CoAsTe (space group Pmn21) | r2SCAN+rVV10 (remark: doubtful: it includes the strain energy of another functional's geometry) | formation energy -0.25 eV per atom
A-type Y2O3 (space group P-3m1) | evGW@r2SCAN | calculated smallest direct gap 6.878 eV; vs experiment: Y2O3 (bixbyite, Ia-3): band gap = 5.5 eV
Ba2SeH2 (space group I4/mmm), -1% biaxial strain in the (100) plane | WC | calculated smallest direct gap 1.962 eV
niobium monoxide (NbO) (space group Pm-3m, No. 221), +2% isotropic strain within the (110) plane | HSE06 hybrid DFT (remark: without LO-TO splitting) | highest zone-center phonon 492 cm⁻¹
η-manganese(II) nitride (space group I4/mmm, No. 139), ε_[001] = -0.8%, uniaxial | r2SCAN meta-GGA | volume 10.5 Å³ per atom
V4WRu intermetallic (space group P4/mmm, No. 123) | MACE-MPA-0 (machine-learned potential) | lowest optical phonon at the zone centre (negative if imaginary) 95.09 cm⁻¹
Al2InP2As (space group I-4m2, No. 119) | SG4 | hole mass (harmonic mean over directions) 0.246 m_e | shear modulus (Hill average) 37.49 GPa | Young's modulus (Hill average) 96.69 GPa | elastic constant C11 135.2 GPa | elastic constant C12 35.62 GPa
Ag4SrBaGe2Si2 (space group Amm2, No. 38) | mBEEF | density of states within about 0.2 eV of the Fermi level 0.320 states/eV per atom
YAg5Ba2Se5S (space group Cm, No. 8) | DFT (PBEsol) | shear modulus (Hill average) 21.40 GPa | Young's modulus (Hill average) 56.92 GPa | Poisson's ratio (Hill average) 0.330 | longitudinal speed of sound in a polycrystal 3.595 km/s | transverse speed of sound in a polycrystal 1.811 km/s
Mo2PtCu (space group Pmm2) | EAM (force field) | volume 15.1 Å³ per atom
α-tin(II) sulfide, at a pressure of 1.5 GPa | r2SCAN meta-GGA | lattice constant a 11.16 Å | lattice constant b 3.952 Å | lattice constant c 4.404 Å | density 5.157 g/cm³ | mean distance to the nearest neighbour 2.628 Å | shortest distance from Sn to its first shell of neighbours 2.628 Å; vs experiment: SnS (herzenbergite, Pnma) at ambient pressure: density = 5.2 g/cm³ (from X-ray cell); SnS (orthorhombic, Pnma): a = 4.329 Å (a, setting, XRD, on the paper's own axes)
MgCdZnTe3 (magnesium cadmium zinc telluride) (space group P63mc, No. 186) | r2SCAN+rVV10 | calculated smallest direct gap 1.514 eV
Zn3BeSe2Te2 (space group Pmm2, No. 25), at a pressure of 1.5 GPa | HISS+SOC | calculated smallest direct gap 2.605 eV
PtPd intermetallic (space group I41/amd, No. 141) | SOGGA | resistivity times mean free path, ρλ (in the basal plane) 4.166 10⁻¹⁶ Ω m² | resistivity times mean free path, ρλ (along c) 4.789 10⁻¹⁶ Ω m² | energy relative to the CuPt type structure 14.29 meV/atom
D03 GaFe3, under +6.75% shear between [001] and [110] | TM | density of states within about 0.2 eV of the Fermi level 0.872 states/eV per atom | mean Fermi velocity 2.910 10⁵ m/s | spin polarisation near the Fermi level -46.57 % | largest spin moment on one atom 2.411 μB; vs experiment: unstrained GaFe3 (Fm-3m): ordered moment = 2.18 μB (for Fe, 298 K, site D)
rhombohedral Bi (space group R-3m), +3% uniaxial strain along [1-100] | r2SCAN meta-GGA | density of states within about 0.2 eV of the Fermi level 0.074 states/eV per atom | energy relative to the unstrained cell 4.576 meV/atom | uniaxial stress, positive in tension 0.839 GPa